DFT results

Task: estimate the DFT (LDA) result for defect chalcopyrite mercury selenogallate (I-4).
Answer: mean atomic volume 24.6 Å^3/atom

Task: estimate the rev-vdW-DF2 result for WSeTe (P3m1) ((0001) in-plane biaxial strain of -2.4%).
Answer: mean atomic volume 22.2 Å^3/atom

Q: What does rev-vdW-DF2 give for NbMoTe4 (P-6m2) (+3.6% biaxial strain in the (0001) plane)?
A: The mean atomic volume is 27.3 Å^3/atom.

Q: What does DFT-r2SCAN give for wurtzite H4NF?
A: The mean atomic volume is 10.0 Å^3/atom.
Experiment gives H4NF (P63mc) a volume of 10.17 Å³/atom (diffraction).

Task: estimate the DFT-r2SCAN result for SnAg3P7 (P21/m) ((001) in-plane biaxial strain of +2%).
Answer: mean atomic volume 20.7 Å^3/atom
Experiment gives unstrained SnAg3P7 (P21/m) a volume of 19.82 Å³/atom (diffraction).

Q: What does PET-MAD-S 1.6 (machine-learned potential) give for NiPdGe2 (Pmn21) (under uniaxial strain of +1% in the [001] direction)?
A: The mean atomic volume is 14.9 Å^3/atom.

Task: estimate the r²SCAN+D4 result for α-caustic soda (Cmcm).
Answer: mean atomic volume 10.2 Å^3/atom
Experimentally, NaOH (P21/m) has a volume of 10.98 Å³/atom (diffraction).

Q: What does DFT-PBEsol give for LiGaO2 (I41/amd)?
A: The mean atomic volume is 8.7 Å^3/atom.
When LiGaO2 (Pna21) is measured, the volume is 10.75 Å³/atom (diffraction).

Task: estimate the PW91 result for fluorite-type CoSi2 (Fm-3m).
Answer: mean atomic volume 13.0 Å^3/atom
Experiment gives it a volume of 12.87 Å³/atom (diffraction).

Q: What does DFT-r2SCAN give for GaInMn6C2 (Fm-3m) (non-spin-polarized)?
A: The mean atomic volume is 11.1 Å^3/atom.

Q: What does PBEsol+D3(BJ)+SOC give for CuAu-ordered Ga2AsSb (P-4m2)?
A: The mean atomic volume is 24.7 Å^3/atom.

Q: What does rev-vdW-DF2 give for PtNa2O2 (Immm) (under uniaxial strain of +1% in the [001] direction)?
A: The mean atomic volume is 13.9 Å^3/atom.
Measurements on unstrained PtNa2O2 (Immm) find a volume of 13.71 Å³/atom (diffraction).

Task: estimate the MEAM (force field) result for Ni3Co4Mn (P-4m2).
Answer: mean atomic volume 11.1 Å^3/atom

Task: estimate the PET-OMAD-S (machine-learned potential) result for rock-salt ZrN (Fm-3m).
Answer: mean atomic volume 11.8 Å^3/atom
Experimentally, it has a volume of 11.99 Å³/atom (diffraction).

Q: What does AM05 give for thortveitite-type YDS?
A: The mean atomic volume is 13.0 Å^3/atom.
In the lab, Y2Si2O7 (C2/m) shows a volume of 12.92 Å³/atom (280 K, diffraction).

Q: What does r²SCAN+rVV10 give for HfSSe (P3m1)?
A: The mean atomic volume is 23.7 Å^3/atom.

Task: estimate the MACE-MPA-0 (machine-learned potential) result for ZrHfSr2O6 (P4/mbm).
Answer: mean atomic volume 14.2 Å^3/atom

Q: What does PW91 give for CuLi2As (Fm-3m)?
A: The mean atomic volume is 13.7 Å^3/atom.

Task: estimate the DFT-PBE result for InZr2S3 (P-3m1).
Answer: mean atomic volume 22.1 Å^3/atom

Q: What does DFT-r2SCAN give for Sn2HfPb3O9 (Cmmm)?
A: The mean atomic volume is 13.7 Å^3/atom.

Q: What does r²SCAN+D3(BJ) give for dimagnesium plumbide (Fm-3m)?
A: The mean atomic volume is 25.9 Å^3/atom.
In experiments on it, the volume is 26.62 Å³/atom (diffraction).

Task: estimate the PET-OMat-S+D3(BJ) (machine-learned potential) result for Lu2S2Se (P-3m1).
Answer: mean atomic volume 29.9 Å^3/atom

Q: What does DFT-PBEsol give for AgLaTa2O7 (P4/mmm)?
A: The mean atomic volume is 14.5 Å^3/atom.

Q: What does optB88-vdW give for α-AuO2F6?
A: The mean atomic volume is 12.5 Å^3/atom.
Experiment gives it a volume of 13.06 Å³/atom (diffraction).

Task: estimate the DFT-PBE result for bismuth orthotantalate (Cmmm).
Answer: mean atomic volume 14.5 Å^3/atom
As measured, BiTaO4 (Pnna) has a volume of 13.72 Å³/atom (diffraction).

Q: What does DFT-r2SCAN give for rock-salt VH (Fm-3m)?
A: The mean atomic volume is 7.6 Å^3/atom.

Q: What does DFT-PBEsol give for MgNiFe4O8 (F-43m)?
A: The mean atomic volume is 9.3 Å^3/atom.

Q: What does CHGNet 0.3.0 (machine-learned potential) give for CdZn3Te4 (P3m1) (+2.4% biaxial strain in the (0001) plane)?
A: The mean atomic volume is 31.7 Å^3/atom.

Q: What does PBE+D3(BJ) give for lanthanum silver oxysulfide (P3m1)?
A: The mean atomic volume is 22.0 Å^3/atom.
As measured, LaAgOS (P4/nmm) has a volume of 18.74 Å³/atom (diffraction).

Q: What does MACE-MPA-0 (machine-learned potential) give for Sr2PVO6 (P4/mmm)?
A: The mean atomic volume is 11.5 Å^3/atom.

Task: estimate the DFT (LDA) result for zirconium titanate (Cmmm).
Answer: mean atomic volume 11.2 Å^3/atom

Q: What does DFT (LDA) give for wurtzite AlP (P63mc)?
A: The mean atomic volume is 20.1 Å^3/atom.